First-principles data

compound  symmetry  case  theory  V/N [Å^3/atom]  measured
ZnSe  R3m, No. 160  (0001) in-plane biaxial strain of +1%  DFT-PBEsol  22.7  unstrained ZnSe (F-43m): volume = 22.76 Å³/atom (diffraction)